First-principles data

Pt3IrSi8 [Pm-3m] | DFT (r2SCAN) | density 8.823 g/cm³ | mean distance to the nearest neighbour 2.465 Å | lattice constant a 5.735 Å | mean distance from the Ir site to its 8 nearest neighbours 2.456 Å
AlZn2Y3Mg3 [P-62m] | MS0 | density of states within about 0.2 eV of the Fermi level 0.534 states/eV per atom
NiPtV [P-6m2] | hybrid DFT (HSE06) | density of states within about 0.2 eV of the Fermi level 0.503 states/eV per atom | mean Fermi velocity 5.902 10⁵ m/s
TaP [Pnma] | HISS | volume 16 Å³/atom
Cu2ZrSc3 [P4/mmm], +2.4% biaxial strain in the (001) plane, other dimensions held | DFT (PBEsol) | density of states within about 0.2 eV of the Fermi level 0.923 states/eV per atom | energy relative to the unstrained cell 13.12 meV/atom | mean in-plane stress, positive in tension 4.462 GPa
InZnAg [F-43m] | SG4 | volume 21 Å³/atom
NbZn2Al3 [P4/mmm] | PET-OMAD-S (machine-learned potential) | elastic constant C44 8.92 GPa | Poisson's ratio (Hill average) 0.384
Na2BeGeSe4 [I-4] | DFT (PBEsol) (remark: doubtful) | electron effective mass 1.68 m_e
WYN3 [Pm], +1.2% biaxial strain in the (001) plane | DFT (r2SCAN) | lattice constant a 4.099 Å | lattice constant b 3.666 Å | lattice constant c 5.527 Å | density 6.740 g/cm³ | mean distance to the nearest neighbour 1.952 Å | shortest distance from Y to its first shell of neighbours 2.283 Å
Al2GaInN4 [I-4], +1.5% biaxial strain in the (001) plane | CHGNet 0.3.0 (machine-learned potential) | volume 12 Å³/atom
InRhIrTi [I-4m2] | DFT (r2SCAN) | formation energy -0.7 eV/atom
VIr3 [P63/mmc] | r2SCAN+SOC | formation energy -0.5 eV/atom
CO2 [C2], -3% biaxial strain in the (001) plane | optB88-vdW | energy relative to the unstrained cell 14.77 meV/atom | mean in-plane stress, positive in tension -8.630 GPa
rock-salt GaN [Fm-3m], +1% uniaxial strain along [001] | DFT (PBEsol) | volume 9 Å³/atom [measured: unstrained GaN (P63mc): volume 11.52 Å³/atom (diffraction)]
10H-SiC [P3m1], at 16 GPa | GFN1-xTB (tight binding) | volume 11 Å³/atom [measured: SiC (P3m1) at ambient pressure: volume 10.34 Å³/atom (diffraction)]
AlIn4N5 [R3m] | DFT (r2SCAN) | formation energy -0.3 eV/atom